DFT results

Cr2Se2Cl (Pnma, orthorhombic) by DFT (r2SCAN) → largest atom-resolved magnetic moment 3.42 Bohr magnetons, net magnetization 0.78 T, magnitude of the spin polarization at the Fermi level 100 %, energy advantage of parallel spin alignment over the best alternative arrangement 4 meV per magnetic atom
EuGa (C2/m, monoclinic) by DFT (PBE) → largest atom-resolved magnetic moment 6.80 Bohr magnetons, net magnetization 0.00 T, magnitude of the spin polarization at the Fermi level 0.0 %, energy advantage of parallel spin alignment over the best alternative arrangement -6 meV per magnetic atom
CeFe2P2 (I4/mmm) by r2SCAN+rVV10 (remark: the magnetic order is undecided) → largest atom-resolved magnetic moment 0.68 Bohr magnetons, net magnetization 0.04 T, magnitude of the spin polarization at the Fermi level 21 %, energy advantage of parallel spin alignment over the best alternative arrangement 0.0 meV per magnetic atom
SrMn3O4 (I-42m, tetragonal) by r2SCAN+U (remark: the magnetic order is undecided) → largest atom-resolved magnetic moment 4.00 Bohr magnetons, net magnetization 0.00 T, energy advantage of parallel spin alignment over the best alternative arrangement -95 meV per magnetic atom
CoAl2CrO6 (R3, rhombohedral) by DFT (PBE) → largest atom-resolved magnetic moment 2.26 Bohr magnetons, net magnetization 0.00 T, energy advantage of parallel spin alignment over the best alternative arrangement -10 meV per magnetic atom
BiNiO3 (R3, rhombohedral) by r2SCAN+U → largest atom-resolved magnetic moment 1.67 Bohr magnetons, net magnetization 0.00 T, energy advantage of parallel spin alignment over the best alternative arrangement -51 meV per magnetic atom; vs measured: BiNiO3 (P-1): ordered moment = 1.76 μB (for Ni, 5 K, neutron powder diffraction)
CsRbCr2Cl6 (P21, monoclinic) by DFT (r2SCAN) → largest atom-resolved magnetic moment 3.40 Bohr magnetons, net magnetization 0.00 T, energy advantage of parallel spin alignment over the best alternative arrangement -5 meV per magnetic atom
NiMnF6 (Fm-3m, cubic) by DFT (PBE) → largest atom-resolved magnetic moment 2.49 Bohr magnetons, net magnetization 0.53 T, energy advantage of parallel spin alignment over the best alternative arrangement 36 meV per magnetic atom; vs measured: NiMnF6 (phase not stated): saturation moment per atom = 0.569 μB (4.2 K)
Mn2CrF6 (P21/c, monoclinic) by r2SCAN+rVV10 → largest atom-resolved magnetic moment 4.13 Bohr magnetons, net magnetization 0.00 T, energy advantage of parallel spin alignment over the best alternative arrangement -21 meV per magnetic atom
pyrite-type MnSe2 (Pa-3) by r2SCAN+rVV10 → largest atom-resolved magnetic moment 4.31 Bohr magnetons, net magnetization 0.00 T, energy advantage of parallel spin alignment over the best alternative arrangement -114 meV per magnetic atom; vs measured: ordered moment = 5 μB (cubic, for Mn, 4.2 K); MnSe2 (P-3m1): saturation moment per atom = 1.3 μB (monolayer, film, approximate, MBE-grown on GaSe-seeded GaAs)
W3O8 (Cmmm, orthorhombic) by DFT (r2SCAN) → largest atom-resolved magnetic moment 0.41 Bohr magnetons, net magnetization 0.00 T, magnitude of the spin polarization at the Fermi level 0.0 %, energy advantage of parallel spin alignment over the best alternative arrangement -1 meV per magnetic atom
Na2NiF4 (I4/mmm, tetragonal) by r2SCAN+rVV10 → largest atom-resolved magnetic moment 1.67 Bohr magnetons, net magnetization 0.00 T, energy advantage of parallel spin alignment over the best alternative arrangement -96.9 meV per magnetic atom
VKrF4 (P4/mbm, tetragonal) by r2SCAN+rVV10 → largest atom-resolved magnetic moment 0.74 Bohr magnetons, net magnetization 0.00 T, energy advantage of parallel spin alignment over the best alternative arrangement -13.8 meV per magnetic atom
NiFeVO5 (C2/c, monoclinic) by DFT (r2SCAN) → largest atom-resolved magnetic moment 3.80 Bohr magnetons, net magnetization 0.00 T, energy advantage of parallel spin alignment over the best alternative arrangement -122 meV per magnetic atom
Sr3Co2O7 (P-1, triclinic) by r2SCAN+U → largest atom-resolved magnetic moment 2.89 Bohr magnetons, net magnetization 0.00 T, energy advantage of parallel spin alignment over the best alternative arrangement -166.3 meV per magnetic atom
Gd2O2Te (I4/mmm, tetragonal) by r2SCAN+rVV10 → largest atom-resolved magnetic moment 6.85 Bohr magnetons, net magnetization 0.00 T, energy advantage of parallel spin alignment over the best alternative arrangement -6 meV per magnetic atom
CsNi3F12 (P-3, trigonal) by r2SCAN+U (remark: the magnetic order is undecided) → largest atom-resolved magnetic moment 2.20 Bohr magnetons, net magnetization 0.15 T, energy advantage of parallel spin alignment over the best alternative arrangement 0.0 meV per magnetic atom
LaEu2NbO6 (P21/c) by DFT (r2SCAN) → largest atom-resolved magnetic moment 6.62 Bohr magnetons, net magnetization 0.00 T, energy advantage of parallel spin alignment over the best alternative arrangement -2 meV per magnetic atom
Sr2Cu3O5 (Cmmm, orthorhombic) by r2SCAN+rVV10 → largest atom-resolved magnetic moment 0.50 Bohr magnetons, net magnetization 0.00 T
Y2Fe2Ga2C (C2/m, monoclinic) by DFT (r2SCAN) → largest atom-resolved magnetic moment 2.23 Bohr magnetons, net magnetization 0.00 T, magnitude of the spin polarization at the Fermi level 0.0 %, energy advantage of parallel spin alignment over the best alternative arrangement -126 meV per magnetic atom
CrAsS (P213) by r2SCAN+rVV10 → largest atom-resolved magnetic moment 2.84 Bohr magnetons, net magnetization 0.67 T, energy advantage of parallel spin alignment over the best alternative arrangement 67 meV per magnetic atom
Co2VGe (Fm-3m) by DFT (r2SCAN) → largest atom-resolved magnetic moment 1.20 Bohr magnetons, net magnetization 0.75 T, magnitude of the spin polarization at the Fermi level 100 %, energy advantage of parallel spin alignment over the best alternative arrangement 93.9 meV per magnetic atom
VTcCl6 (P-31m, trigonal) by r2SCAN+U → largest atom-resolved magnetic moment 2.51 Bohr magnetons, net magnetization 0.32 T
Li2Mn3Fe2O10 (Cm, monoclinic) by r2SCAN+U → largest atom-resolved magnetic moment 3.92 Bohr magnetons, net magnetization 0.00 T, energy advantage of parallel spin alignment over the best alternative arrangement -68 meV per magnetic atom